DFT results

Task: estimate the HSEsol result for a (11-20) film of LuScSbBi (about 9 Å thick) (remark: doubtful: this k-mesh is coarse for a metal).
Answer: work function 4.03 eV

Q: What does RPBE+D3 give for a (010)-oriented film of Hg2ZnTe3 (approximately 13 Å thick, {110} in cubic notation)?
A: The electron affinity is 3.92 eV.

Q: What does GGA-PBE give for the (11-20) facet of trigonal GeSiC (P3m1) (8.3 Å slab)?
A: The density of states within about 0.2 eV of the Fermi level is 0.317 states/eV per atom.

Measurements on WSSe (P3m1) find an optical gap of 1.9 eV (film, 1 layer, 0 K, photoluminescence).
Task: estimate the PBE+D3(BJ) result for a 2D slab of trigonal WSSe (P-3m1) (thickness of 4 layers).
Answer: computed band gap 0.84 eV

Task: estimate the HSE06 result for neutral boron on the aluminum site (B_{Al}) in rhombohedral BAlP2 (R3m) (supercell of 28 atoms).
Answer: computed widest gap near the Fermi level 1.473 eV and computed gap between filled and empty levels 1.473 eV

Task: estimate the PET-OMat-S (machine-learned potential) result for monoclinic In5Al3As2Sb6 (Pm).
Answer: volume 32.2 Å³/atom

Task: estimate the r²SCAN result for monoclinic Hf2CN (P2/m).
Answer: lattice constant a 5.599 Å, lattice constant b 3.235 Å and lattice constant c 7.928 Å

Q: What does PET-OMat-S (machine-learned potential) give for a neutral missing phosphorus atom (V_{P}) in orthorhombic Al4PAs3 (Pmm2) (32-atom host supercell, chemical potentials taken from the elemental phases)?
A: The formation energy is 3.91 eV.

Q: What does rev-vdW-DF2 give for a 2D slab of orthorhombic indium(I) iodide (Cmcm) (thickness of 2 layers)?
A: The cleavage energy is 0.36 J/m2.

Q: What does LDA give for a neutral interstitial hydrogen atom (H_{i}) in hexagonal Sr4PtAu3As4 (P63/mmc) (24-atom host supercell, chemical potentials taken from the elemental phases) (remark: doubtful: it includes the strain energy of another functional's geometry)?
A: The formation energy is -0.07 eV.

Task: estimate the GGA-PBE result for Pt substituting for Ru in RuNiSi4 (Cmmm) (under +3% of biaxial strain in the (110) plane ({100} on the underlying cubic axes), 1 in 4).
Answer: lattice constant a 5.323 Å, lattice constant b 5.655 Å, lattice constant c 5.846 Å, mean distance from the doped site to its 8 nearest neighbours 2.526 Å and change in volume per atom 0.714 %

Task: estimate the GGA-PBEsol result for a neutral missing oxygen atom (V_{O}) in orthorhombic AgAuO (Cmme) (supercell of 24 atoms).
Answer: mean outward shift of the defect site's first shell of neighbours -0.388 Å and largest shift of a host atom 0.542 Å

Task: estimate the GGA-PBEsol result for trigonal Zr6CN5 (P-3m1).
Answer: density of states within about 0.4 eV of the Fermi level 0.292 states/eV per atom

Task: estimate the GGA-PBEsol result for tetragonal Al2GaBAs4 (P-42m).
Answer: volume 20.3 Å³/atom

Task: estimate the GGA-PBE result for the (11-20) surface of CdZn4Se5 (R3m) (4.0 Å film).
Answer: electron affinity 3.26 eV

Q: What does r²SCAN give for orthorhombic AuInSn (Amm2)?
A: The lattice constant a is 4.717 Å, the lattice constant b is 9.284 Å, the lattice constant c is 13.39 Å, the density is 9.749 g/cm³, the mean distance to the nearest neighbour is 2.852 Å and the mean distance from Sn to its 4 nearest neighbours is 2.884 Å.

Task: estimate the HSE06 result for rhombohedral Zn2SSe (R3m).
Answer: computed band gap 2.48 eV

Q: What does r²SCAN give for the (110) surface of anatase IrO2 (I41/amd) (5.5 Å film)?
A: The mean distance to the nearest neighbour is 1.864 Å, the distance between the film's outermost nuclei is 3.645 Å and the shortest distance between two atoms is 1.852 Å.

Task: estimate the GGA-PBEsol result for the (100) surface of CaMnSn (P4/nmm) (4.4 Å film) (remark: not the ground state).
Answer: net magnetic moment 1.30 μB/atom

Task: estimate the GGA-PBE result for the (11-20) surface of Sn2GeSi (R3m) (8.7 Å film, hydrogen-capped).
Answer: ionization energy 4.61 eV

Q: What does GGA-PBEsol give for half-Heusler ZrCoBi?
A: The computed band gap is 1.00 eV.

Task: estimate the PET-MAD-S 1.6 (machine-learned potential) result for orthorhombic TiPtGe2 (Pmn21).
Answer: shear modulus (Hill average) 53.31 GPa, Young's modulus (Hill average) 139.6 GPa, Poisson's ratio (Hill average) 0.309, longitudinal speed of sound in a polycrystal 4.474 km/s, transverse speed of sound in a polycrystal 2.352 km/s and elastic Debye temperature 306.2 K

Task: estimate the GGA-PBEsol result for a phosphorus-for-silicon substitution (P_{Si}) (next to 2 Ge and 2 Si) in rhombohedral Ge5Si7 (R3) (x_P = 7.14%).
Answer: lattice constant a 6.761 Å, lattice constant c 19.17 Å, mean distance from the doped site to its 4 nearest neighbours 2.371 Å and change in volume per atom -0.314 %

Q: What does GGA-PBE give for a neutral missing zirconium atom (V_{Zr}) in tetragonal barium zirconate (I4/mcm) (supercell of 30 atoms)?
A: The net spin moment of the cell is 4 μB and the largest spin moment on one atom is 0.459 μB.

Task: estimate the PET-OMAD-S (machine-learned potential) result for a neutral missing titanium atom (V_{Ti}) (site 2 of 4) in monoclinic Ti2SiGe (P21/m) (32-atom host supercell, chemical potentials taken from the elemental phases).
Answer: formation energy 3.04 eV

Task: estimate the GGA-PBEsol result for a neutral cesium self-interstitial (Cs_{i}) in trigonal CsInMoWO8 (P3m1) (36-atom host supercell, chemical potentials taken from the elemental phases) (remark: doubtful: it includes the strain energy of another functional's geometry).
Answer: formation energy -1.51 eV

Task: estimate the GGA-PBEsol result for Pb substituting for Ca in Ca2NiH4 (Cmmm) (1 in 8).
Answer: density of states within about 0.4 eV of the Fermi level 0.286 states/eV per atom

Task: estimate the GGA-PBEsol result for the (10-10) facet of trigonal SnGe (P-3m1) (3.7 Å layer with hydrogen surface passivation).
Answer: ionization energy 4.46 eV

Q: What does r²SCAN give for a neutral Si-on-Ge antisite in WGeSi (C2/m) (36-atom cell)?
A: The mean outward shift of the defect site's first shell of neighbours is -0.023 Å and the largest shift of a host atom is 0.028 Å.

Q: What does GGA-PBE give for an aluminum-for-nickel substitution (Al_{Ni}) in B20 nickel monosilicide (x_Al = 25%)?
A: The density of states within about 0.4 eV of the Fermi level is 0.410 states/eV per atom.

Q: What does GGA-PBE give for a (10-10) film of ZnTe (about 11 Å thick)?
A: The ionization energy is 5.21 eV.

Q: What does GGA-PBE give for the (110) surface of ScAuGe (F-43m) (4.4 Å film)?
A: The mean distance to the nearest neighbour is 2.657 Å, the distance between the film's outermost nuclei is 2.534 Å and the shortest distance between two atoms is 2.608 Å.